| crystal | space group | system | method | volume [Å³ per atom] | observed |
|---|---|---|---|---|---|
| ZnZr | Pm-3m, no. 221 | - | DFT (PBEsol) | 17.9 | volume 18.56 Å³/atom (diffraction) |
| YKS2 | R-3m, no. 166 | at 4 GPa | revPBE | 24.9 | YKS2 (R-3m) at ambient pressure: volume 25.54 Å³/atom (293 K, diffraction) |